DFT results

formula & symmetry & system & method & remark & result & experiment \\
\hline
4H-SnS2 & P63mc & neutral S vacancy (site 1 of 2), 24-atom cell & PBE+D3(BJ) & - & theoretical max. energy gap near E$_{F}$ 0.462 eV; theoretical energy gap between occupied and unoccupied states 0.462 eV & undoped SnS2 (4-layer polytype, P63mc): band gap = 2.22 eV (optical absorption) \\
AlCu$_{3}$ & #123 & neutral Cu on the Al site, Al-rich environment, 32 atoms per supercell & PET-OMat-S (machine-learned potential) & - & energy of formation 0.94 eV & - \\
GeSi$_{3}$ & #156 & - & r2SCAN & - & theoretical band-gap energy 0.59 eV & - \\
Zr3TiSe8 & Pmm2 & - & vdW-DF-C09 & - & theoretical direct gap E$_{g}$,dir 0.655 eV & - \\
C54 TiSi2 & Fddd & (100) surface, 6.0 Å film & PET-OMat-S (machine-learned potential) & - & E$_{surf}$ 2.01 J/m^2 & - \\
CdHg$_{3}$Te$_{4}$ & #215 & - & LDA (VWN) & - & theoretical band-gap energy 0.00 eV & - \\
Cu$_{2}$FN & #115 & - & PBE+rVV10L & - & density of states within about 0.4 eV of the Fermi energy 0.377 states/eV per atom & - \\
silicon dioxide & #20 & neutral O vacancy defect (site 3 of 3), Si-rich environment, 36 atoms per supercell & revPBE+D3(BJ) & doubtful: it includes the strain energy of another functional's geometry & energy of formation 0.94 eV & - \\
AsCdIZn & #160 & (11-20) slab, 8.9-Å-thick slab & PBE & - & ionization energy 5.21 eV & - \\
Ga$_{3}$Se$_{2}$Te & - & 2D sheet & TPSS & - & EA 3.72 eV & - \\
IrO$_{4}$W & #65 & (010) slab, 10.1-Å-thick slab & WC & doubtful: it includes the strain energy of another functional's geometry & E$_{surf}$ 1.14 J/m^2 & - \\
Cu$_{2}$GaO$_{4}$Sc & #164 & (11-20) slab, 4.6-Å-thick slab & r2SCAN & - & EA 3.27 eV & - \\
IrRu & #164 & - & r2SCAN & - & mean atomic volume 13.9 Å³/atom & - \\
2H-CdI2 & P-3m1 & - & PBE+D3(BJ) & - & mean atomic volume 35.4 Å³/atom & CdI2 (P3m1): volume = 35.48 Å³/atom (diffraction) \\
bcc elemental iron & - & substitutional Zn atom, dopant: Zn, 6.25% & PBEsol & - & density of states within about 0.4 eV of the Fermi energy 0.976 states/eV per atom; spin polarization around the Fermi energy 17.85 %; M$_{tot}$ per cell 31.8 Bohr magnetons; maximum atom-resolved spin moment 2.154 Bohr magnetons & - \\
CoNiPd & #107 & (110) slab, 7.3-Å-thick slab & PBE & - & density of states within about 0.2 eV of the Fermi energy 1.199 states/eV per atom; spin polarization around the Fermi energy -76.17 %; maximum atom-resolved spin moment 2.016 Bohr magnetons & - \\
Fe2SeTe & P-6m2 & - & PBE & without LO-TO splitting & maximum zone-center phonon frequency (no LO-TO splitting) 190 cm^-1 & - \\
ferroelectric LiNbO3 & R3c & (11-20) surface, 10.4 Å film & PBE & - & E$_{surf}$ 0.91 J/m^2 & - \\
IrPd$_{2}$NiGe$_{2}$ & P2$_{1}$/m, no. 11 & (010) surface plane, 7.5 Å thick layer & rVV10 & - & work function Φ 5.00 eV & - \\
GeSiW & #63 & (100) slab, 9.3-Å-thick slab & PBE & - & average distance from each atom to its closest neighbor 2.550 Å; slab thickness between the outermost nuclei 7.522 Å; minimum distance between any two atoms 2.529 Å & - \\
Pb2HfZrO6 & P4mm & - & PW91 & doubtful: it includes the strain energy of another functional's geometry & alloy formation enthalpy from the P4mm parent compounds PbHfO$_{3}$ and PbZrO$_{3}$ 0.246 meV per atom & - \\
Ge$_{4}$NbTi & #22 & (110) slab, 4.3-Å-thick slab & r2SCAN & - & work function Φ 4.45 eV & - \\
hcp titanium & - & (0001) slab, 11.5-Å-thick slab & PBE & doubtful: it includes the strain energy of another functional's geometry & E$_{surf}$ 1.99 J/m^2 & Ti (P63/mmc): mean surface energy = 1.7 J/m² \\
SeTeZn$_{2}$ & #115 & - & Stillinger-Weber (force field) & - & mean atomic volume 25.6 Å³/atom & - \\
CGe$_{3}$Ru$_{4}$ & #146 & neutral Ru vacancy defect (site 1 of 2), 32 atoms/cell & PBE & - & maximum atomic displacement in the host lattice 0.328 Å & - \\
NiAs-type chromium monoantimonide & - & (11-20) slab, 6.0-Å-thick slab & PBE & - & density of states within about 0.4 eV of the Fermi energy 0.662 states/eV per atom; spin polarization around the Fermi energy 26.21 %; maximum atom-resolved spin moment 3.299 Bohr magnetons & - \\
BrINbO & #5 & - & PBE+D3(BJ) & doubtful & m$_{e}$* 0.63 m_e & - \\
L12 Ni$_{3}$Pt & #221 & substitutional Zn impurity at the Pt site, substitution level 1/8 & PBE & - & lattice parameter along the a axis 3.644 Å; doped-site bond distance d$_{avg}$, averaged over the 12 nearest neighbours 2.562 Å; per-atom volume change ΔV/V$_{0}$ -0.716 % & - \\
Pt2GeSi & Pmn21 & (100) surface, 3.7 Å film & PBE & - & density of states within about 0.2 eV of the Fermi energy 0.486 states/eV per atom & - \\
Al$_{4}$CoRu & #166 & (11-20) slab, 4.1-Å-thick slab & PBE & - & density of states within about 0.2 eV of the Fermi energy 0.594 states/eV per atom & - \\
Al$_{4}$P$_{3}$Sb & #160 & substitutional Zn impurity at the Al site (site 4 of 4), substitution level 1/16 & MACE-MPA-0 (machine-learned potential) & - & substitution energy E$_{sub}$ 0.52 eV & - \\
B$_{2}$Ru$_{3}$Th & #191 & - & rev-vdW-DF2 & - & theoretical band-gap energy 0.00 eV & band gap = 0 eV (a metal, no gap) \\